tetragonal RbKNa2S2 [P4mm, No. 99] by r2SCAN+rVV10 => volume 26.3 Å³/atom
Ca2B2O5 [P21/c] by r2SCAN => volume 11.8 Å³/atom; vs measured: volume 12.04 Å³/atom (diffraction)
monoclinic Ba2GeSe2S2 [P21/m, No. 11] by r2SCAN+rVV10 => volume 28.8 Å³/atom
orthorhombic CsSrGaSe3 [Cmcm, No. 63] by r2SCAN+rVV10 => volume 33.2 Å³/atom
orthorhombic CuInTiSe2S [Cmcm, No. 63] by r2SCAN => volume 20.5 Å³/atom
RbAgHCl3 [C2/m] by r2SCAN+rVV10 => volume 25.5 Å³/atom
rhombohedral BaAu5In [R-3m, No. 166] by r2SCAN => volume 22.0 Å³/atom
Ca2YZn4Ge4 [Immm] by r2SCAN => volume 19.9 Å³/atom
Ti2V3Co [R-3m] by r2SCAN => volume 14.0 Å³/atom
tetragonal Mn2RhPt [P4/mmm, No. 123] by r2SCAN => volume 14.2 Å³/atom
hexagonal Na2CuAuTe2 [P-6m2, No. 187] by r2SCAN+rVV10 => volume 24.7 Å³/atom
monoclinic MgPuCl6 [C2/m, No. 12] by r2SCAN+rVV10 => volume 26.2 Å³/atom